Within r2SCAN+rVV10, Hg2IRbSe2 (Cmcm) is found to have a cell volume per atom of 37.5 A^3/atom.
Fe5Pt6Zn (C2/m) was studied in r2SCAN, where its DOS(E_F) equals 0.41 per eV per atom.
Within r2SCAN, Lu2O11Ti4 (C2/c) is found to have a Pugh's ductility index (B/G) of 2.42, a longitudinal elastic wave velocity (v_l) of 6.59 km/s, a shear-wave speed c_s of 3.40 km/s, a mean sound speed of 3.81 km/s, a Debye temperature θ_D of 501 K and a κ_ph,min of 1.5 W/m·K.
Within r2SCAN, AgAuZr6 (I4/mmm) is found to have an interband ε_2 at 3 eV of 13 and an interband ε_2 at 5 eV of 8.2.
Within r2SCAN+rVV10, C18H22N4O6 (P-1) is found to have an elastic shear modulus of 6.2 GPa, a Young's modulus of 16.3 GPa, a ν of 0.32, a mass density of 1.51 g/cm³, a bulk modulus (K) of 13.6 GPa and a universal anisotropy of 7.5.
KNaP2Zn2 (P-3m1) was studied in r2SCAN, where its d_NN(Zn–P) equals 2.33 Å, its d_NN(Na–Zn) equals 3.13 Å and its d_NN(K–P) equals 3.44 Å.
Within r2SCAN, Al2Cu5Zn (I41/amd) is found to have a visible transmittance T_vis at a film thickness of 10 nm of 45 %, a hyperbolic spectral bandwidth Δ(ħω) of 0.00 eV and a mean interband ε″ (800–2500 nm) of 2.9.
Within r2SCAN, Ga2TeY4 (I-42d) is found to have an absorption cross section per unit volume of a small sphere in water from 400 to 700 nm of 19 μm²/μm³ and an absorption cross section per unit volume of a small sphere in water from 700 to 1350 nm of 6.5 μm²/μm³.
Cr3MnRh4 (I4/mmm) was studied in r2SCAN, where its magnetization M equals 0.00 μ_B/atom.
ScZrFeCo (F-43m) was studied in r2SCAN, where its interband ε_2 at 3 eV equals 19 and its interband ε_2 at 5 eV equals 12.
Within r2SCAN, GaLa3Ni (C2/m) is found to have a 4s-projected electron count per Ga site in the occupied bands of 1.1, a gallium 4s band centre (filled states only, Fermi level at zero) of -6.13 eV, a 4p-projected electron count per Ga site in the occupied bands of 2.1 and a gallium 4p band centre (filled states only, Fermi level at zero) of -1.69 eV.
Within r2SCAN+rVV10, BaBi2 (Cmcm) is found to have a DOS at E_F with SOC of 0.32 per eV per atom.
C11H14N4O2 (P1) was studied in r2SCAN+rVV10, where its electron DOS effective mass equals 11 m0, its conduction band effective density of states N_c at 300 K equals 8.6e+20 cm^-3, its CB1–CB2 separation equals 0.05 eV, its effective hole mass equals 11 m0, its DOS effective mass m*_DOS (holes) equals 9.9 m0 and its effective density of states for holes at T = 300 K equals 7.8e+20 cm^-3.
CoNi3Rh3 (P63/m) was studied in HSE06, where its calculated electronic band gap equals 0.00 eV.
Within HSE06, Yb2PdWO6 (C2/m) is found to have a max. abs. magnetic moment per Pd atom (within atomic spheres) of 0.71 μ_B and a max. abs. magnetic moment per Yb atom (within atomic spheres) of 0.57 μ_B.
Within r2SCAN, CuNpOP (P4/nmm) is found to have an interband ε_2 at 0.5 eV of 7.0, an interband ε_2 at 0.75 eV of 22, an interband ε_2 at 1 eV of 23, an interband ε_2 at 1.25 eV of 26, an interband ε_2 at 1.5 eV of 17 and an interband ε_2 at 2 eV of 13.
Within r2SCAN+rVV10, Ca2Sr3Te6Y (C2/m) is found to have a plasma frequency of 2.36 eV, a Fermi velocity v_F (rms) of 5.58 ×10⁵ m/s, an electrical resistivity times electron MFP of 51.1 ×10⁻¹⁶ Ω m², a minimum plasma energy ħω_p of 2.05 eV, a Drude plasma energy (maximum over directions) of 2.67 eV and a resistivity–mean free path product along the best axis of 42.5 ×10⁻¹⁶ Ω m².
Within r2SCAN+rVV10, Br2HPa (P63/mmc) is found to have an absolute value of the nuclear quadrupole coupling constant of bromine of 12.0 MHz and a highest Br NQR frequency of 6.01 MHz.
pyrochlore Er2O7Ti2 was studied in r2SCAN, where its bulk modulus B_0 equals 211 GPa. Experimentally, Er2O7Ti2 (Fd-3m) has a bulk modulus of 220 GPa (cubic pyrochlore, powder, high-pressure XRD equation of state).
O2Ti3 (R-3c) was studied in r2SCAN (remark: metallic, and in good metals electrons carry most of the heat), where its electronic thermal conductivity from the Wiedemann–Franz law at 300 K equals 10 W/m·K, its Pugh's ductility index (B/G) equals 1.80, its longitudinal elastic wave velocity (v_l) equals 8.46 km/s, its shear-wave speed c_s equals 4.78 km/s, its mean sound speed equals 5.32 km/s, its Debye temperature θ_D equals 710 K and its κ_ph,min equals 2.0 W/m·K.
C8H19NO8 (P-1) was studied in r2SCAN+rVV10, where its energy above hull (E_hull) equals 118 meV atom⁻¹, its E_coh per atom equals 4.35 eV atom⁻¹ and its mass density equals 1.55 g/cm³.
Ni3Rh7 (P-1) was studied in r2SCAN, where its Fermi-level DOS projected onto Ni 3d orbitals (per eV per Ni atom) equals 1.12 and its Fermi-level DOS projected onto Rh 4d orbitals (per eV per Rh atom) equals 1.20.
O7Pd2Sc2 (Fd-3m) was studied in r2SCAN, where its bulk modulus B_0 equals 217 GPa.
Within r2SCAN, As4Nb5Pd4 (I4/m) is found to have a resistivity–mean free path product along the worst axis of 29.5 ×10⁻¹⁶ Ω m².